Simulation summary

Task: estimate the r²SCAN result for tetragonal thallium indium ditelluride in I4/mcm, No. 140.
Answer: lowest optical phonon at the zone centre (negative if imaginary) 15.15 cm⁻¹

Task: estimate the GGA-PBEsol result for Ba5AsP7 in Cm, No. 8 (remark: doubtful).
Answer: mean electron effective mass 0.51 electron masses

Task: estimate the GGA-PBEsol result for BaCaOS in P6_3mc, No. 186.
Answer: static dielectric constant 10.1

Task: estimate the PBEsol+SOC result for Rh7Ga in Fm-3m.
Answer: calculated band gap 0.00 eV

Task: estimate the PET-OMat-S (machine-learned potential) result for Rb2VI3F in Immm, No. 71 (remark: without LO-TO splitting).
Answer: highest zone-center phonon frequency 310 cm⁻¹

Task: estimate the rVV10 result for Hf2SnS3Se3 in R3, No. 146 (with the lattice vectors of Hf2TiS3Se3).
Answer: lowest optical phonon at the zone centre (negative if imaginary) 47.24 cm⁻¹

Task: estimate the r²SCAN result for Pt2PdSn intermetallic in P4/mmm, No. 123.
Answer: volume 16.2 Å³ per atom

Q: What does WC give for TaPt intermetallic in P4/mmm, No. 123?
A: The volume is 15.9 Å³ per atom.

Task: estimate the r2SCAN+D3(BJ) result for cinnabar-type mercury oxide.
Answer: volume 16.3 Å³ per atom
In the lab, HgO (Imm2) shows a volume of 16.13 Å³/atom (diffraction).

Q: What does GGA-PBEsol give for SnTe in R3m?
A: The lattice constant a is 4.439 Å, the lattice constant c is 10.88 Å, the density is 6.607 g/cm³, the mean distance to the nearest neighbour is 3.115 Å and the mean distance from Sn to its 6 nearest neighbours is 3.140 Å.
Measurements on SnTe (Fm-3m) find a density of 6.48 g/cm³.

Q: What does HISS give for ordered Sn0.375Ge0.625 in P-4m2, No. 115 (-1.5% (110) biaxial strain)?
A: The volume is 26.2 Å³ per atom.

Task: estimate the PET-OMat-S (machine-learned potential) result for Cu2HgSnSTe3 in Cm (at 3 GPa) (remark: without LO-TO splitting).
Answer: highest zone-center phonon frequency 300 cm⁻¹

Task: estimate the r²SCAN result for the scandium yttrium nitride ScYN2 in P4mm, No. 99.
Answer: hole mass (harmonic mean over directions) 0.369 m_e

Task: estimate the GGA-PBEsol result for GdCo2IrPt2 intermetallic in Imma, No. 74.
Answer: density 15.04 g/cm³, mean distance to the nearest neighbour 2.597 Å, lattice constant a 8.544 Å, lattice constant b 8.681 Å, lattice constant c 5.106 Å and mean distance from Ir to its 8 nearest neighbours 2.567 Å

Task: estimate the HSE result for ordered ScTaSn0.75Ge0.25 in I4mm, No. 107.
Answer: density of states within about 0.4 eV of the Fermi level 0.609 states/eV per atom

Q: What does PET-OMat-S (machine-learned potential) give for SrMgAg5 in I-4m2 (remark: without LO-TO splitting)?
A: The highest zone-center phonon frequency is 249 cm⁻¹.

Q: What does PBE0 give for ordered Sc0.5Al0.5N in P3m1, No. 156 (at 10 GPa)?
A: The calculated smallest direct gap is 3.903 eV.

Q: What does SOGGA give for the gold aluminum telluride AuAlTe2 in I-42d, No. 122?
A: The volume is 29.1 Å³ per atom.

Task: estimate the PET-OMat-S (machine-learned potential) result for the potassium rubidium scandium telluride K2RbSc3Te6 in Cm, No. 8.
Answer: bulk modulus 29 GPa

Task: estimate the GGA-PBEsol result for ordered Cd0.5Hg0.5S in I-42d, No. 122 (+1% (100) biaxial strain).
Answer: energy relative to the unstrained cell 0.697 meV/atom and mean in-plane stress, positive in tension 0.444 GPa

Task: estimate the HSE result for ordered Hg0.5Zn0.5S0.25Te0.75 in Pm, No. 6 (at 4 GPa).
Answer: calculated smallest direct gap 0.390 eV

Task: estimate the GGA-PBEsol result for the magnesium bismuth sulfide MgBi2S6 in C2/m, No. 12.
Answer: lowest optical phonon at the zone centre (negative if imaginary) -33.11 cm⁻¹

Task: estimate the r²SCAN result for Fr3Cs2HBr4 in C2/m, No. 12.
Answer: highest zone-centre vibration of the computed cell 438.6 cm⁻¹

Task: estimate the GGA-PBEsol result for the manganese iron gold carbide Mn3FeAu2C2 in Pm, No. 6.
Answer: bulk modulus 187 GPa